{"formula": "KYS2", "sg": "R-3m", "experiment": "KYS2 (R-3m): band gap = 4.01 eV (doped, band edge in photoluminescence excitation)", "xc": "hybrid DFT (HSE06)", "calculated bandgap [eV]": 3.29}